compound & symmetry & system & method & result & measured \\
\hline
ZrNi$_{2}$Si$_{2}$ & I4/mmm, No. 139 & +1% (100) biaxial strain & r2SCAN & lattice constant c 9.738 Å; density 6.414 g/cm³; mean distance to the nearest neighbour 2.386 Å; shortest distance from Si to its first shell of neighbours 2.258 Å; longest distance from Si to its first shell of neighbours 2.343 Å; strain normal to the (100) plane -0.897 % & unstrained ZrNi2Si2 (I4/mmm): a = 3.75, c = 9.68 Å (diffraction) \\
Rb2NbI6 & Fm-3m & - & PET-MAD-S 1.6 (machine-learned potential) & longitudinal speed of sound in a polycrystal 2.073 km/s; transverse speed of sound in a polycrystal 1.102 km/s; elastic Debye temperature 105.8 K & - \\
CuAg$_{3}$Hg$_{2}$Si$_{2}$S$_{8}$ & P1, No. 1 & at a pressure of 1.5 GPa & HSE06 & longest distance from Si to its first shell of neighbours 2.143 Å; change in volume -2.297 % & - \\
LuCl$_{3}$ & P6$_{3}$/m, No. 176 & constrained to the NpCl$_{3}$ lattice & PBEsol+SOC & theoretical smallest direct gap 4.357 eV & - \\
LiPd$_{2}$Zn & Fm$\bar{3}$m, No. 225 & - & RPA@r2SCAN & formation energy -0.60 eV per atom & - \\
CaSnN2 & P4/nmm & on the lattice of CaZrN2 & HSE06 & mean distance to the nearest neighbour 2.111 Å; mean distance from the Sn site to its 5 nearest neighbours 2.132 Å & - \\
PbAg$_{2}$GeO$_{4}$ & I222, No. 23 & - & r2SCAN & formation energy -1.04 eV per atom & - \\
InAl6Sb7 & R3 & - & LDA & formation energy -0.14 eV per atom & - \\
Ca$_{3}$Mg$_{6}$Sb$_{2}$NAs$_{3}$ & P31m, No. 157 & - & TPSS & hole mass (harmonic mean over directions) 0.395 m_e & - \\
Cr2NbVO8 & P2/m & - & PBEsol & mean distance from the Cr site to its 6 nearest neighbours 1.934 Å & - \\
Pt$_{2}$Al & Pnma, No. 62 & - & MN12-SX & density of states within about 0.4 eV of the Fermi level 0.265 states/eV per atom & - \\
Cs2NaLi2Br5 & P1 & -3% uniaxial strain along [100] & HSE12 & theoretical band gap 5.87 eV & - \\
MgV$_{2}$O$_{4}$ & I4$_{1}$/amd, No. 141 & at a pressure of 10 GPa & CAM-B3LYP & magnetic moment 0.00 μB per atom & - \\
K3Mg2F7 & I4/mmm & -2% biaxial strain in the (001) plane & r2SCAN & electron effective mass 0.62 electron masses & - \\
Cd3MgS2Te2 & Pm & - & HSE06 & theoretical band gap 1.19 eV & - \\
Mg$_{4}$ZnS$_{5}$ & R3m, No. 160 & +0.75% uniaxial strain parallel to [11$\bar{2}$0] & HSE06 & theoretical smallest direct gap 3.866 eV; energy relative to the unstrained cell 0.227 meV/atom; uniaxial stress, positive in tension 0.474 GPa & - \\